DFT results

| crystal | symmetry | system | theory | remark | result | expt. |
|---|---|---|---|---|---|---|
| Rh2BeAl | P21 | - | r²SCAN | - | V/N 12 A^3/atom | - |
| AlF3 | I-42d | - | r²SCAN | - | formation energy from the elements -3.8 eV per atom | AlF3 (R-3c): formation enthalpy -1504 kJ/mol (298 K) |
| K2MoS3 | P321 | - | r²SCAN | - | V/N 27 A^3/atom | - |
| C7Mo2Re2W3 | C2 | - | PBE | - | net magnetic moment μ 0.0 μB/atom | - |
| Mn2NaO4Sc | Cmmm | - | r2SCAN+U | - | calculated Eg 3.1 eV | - |
| Ca9Ni | P-3m1 | - | PBE | - | formation energy from the elements 0.0 eV per atom | - |
| Gd3N6Nb2 | I4/mmm | - | r²SCAN | - | G-modulus 82.6 GPa; elastic modulus 215 GPa | - |
| AlB2-type B2Gd | - | - | PBE | - | G-modulus 127.9 GPa; elastic modulus 297 GPa | - |
| Cs3F12Rb3Y2 | R3 | - | r²SCAN | - | V/N 24 A^3/atom | - |
| CeLiOsSi2 | P4/nmm | - | r²SCAN | - | calculated Eg 0.0 eV | - |
| Cu2F3HO | Pc | - | r2SCANh | - | calculated smallest direct band-gap energy Eg,dir 2.97 eV; crystal density 4.71 g/cm^3 | - |
| AgGeSr | R32 | - | r²SCAN | - | bulk elastic modulus 52 GPa | - |
| CoNiTe2 | P-3m1 | ISPIN = 1 | r²SCAN | - | G-modulus 43 GPa; elastic modulus 115 GPa | - |
| Al2Cr3Li5O10 | P-1 | - | PBE | - | calculated smallest direct band-gap energy Eg,dir 2.23 eV | - |
| BiCdK | P4/nmm | - | PBE | - | V/N 35 A^3/atom | - |
| AgHgSeTeTl | Pnma | - | PBEsol | - | net magnetic moment μ 0.0 μB/atom | - |
| BeAlB | F-43m | - | PBE | - | crystal density 2.54 g/cm^3; E_hull (compound itself excluded from the hull) -24 meV atom⁻¹; crystal binding energy relative to isolated atoms 4.52 eV per atom; D(EF) 0.03 per eV per atom | - |
| MnO4W | P2/c | - | PBE | - | V/N 12 A^3/atom | volume 11.50 Å³/atom (diffraction) |
| RuPt3 | Pm-3m | - | PBE | - | crystal density 18.80 g/cm^3; E_hull (compound itself excluded from the hull) 64 meV atom⁻¹; crystal binding energy relative to isolated atoms 5.78 eV per atom; D(EF) 1.60 per eV per atom | - |
| Pt2Ta | Immm | - | r²SCAN | - | G-modulus 112 GPa; elastic modulus 297 GPa | - |
| Br6PtSn | R-3 | - | HSE06 | - | calculated smallest direct band-gap energy Eg,dir 1.47 eV | - |
| AlLiS4Si | I-4 | - | HSE06 | - | formation energy from the elements -1.1 eV per atom | - |
| CuRb2SbSe4 | P21/m | - | r²SCAN | - | O2 mass uptake (step 1) 4.5 % | - |
| F6PaRb | Cmme | - | HSE06 | - | calculated smallest direct band-gap energy Eg,dir 6.46 eV | - |
| As2CaLi2 | I4/mmm | - | r2SCANh | - | V/N 19 A^3/atom | - |
| K11LiMn4O16 | I-42m | - | r2SCAN+U | the magnetic order is undecided | site magnetic moment (max.) 1.54 μ_B; saturation magnetisation μ_0M_s 0.00 T; E(lowest non-FM order) − E(FM) 0.0 meV per magnetic atom | - |
| AgBaSb | P63/mmc | - | PBE | - | V/N 32 A^3/atom | volume 30.99 Å³/atom (diffraction) |
| Cl6LiRb2V | R-3m | - | r²SCAN | - | crystal density 2.93 g/cm^3; E_hull (compound itself excluded from the hull) -8 meV atom⁻¹; crystal binding energy relative to isolated atoms 3.58 eV per atom | - |
| F7NaW | R3 | - | r²SCAN | - | formation energy from the elements -2.9 eV per atom | - |
| B4CGd2 | Immm | - | r²SCAN | - | site magnetic moment (max.) 6.93 μ_B; saturation magnetisation μ_0M_s 0.00 T; magnitude of the spin polarization at the Fermi level 0.0 %; E(lowest non-FM order) − E(FM) 0.0 meV per magnetic atom | - |
| BeHfNi | Pnma | - | r²SCAN | - | bulk elastic modulus 154 GPa | - |
| At2AuCl | Cm | - | r2SCAN+rVV10 | - | net magnetic moment μ 0.0 μB/atom | - |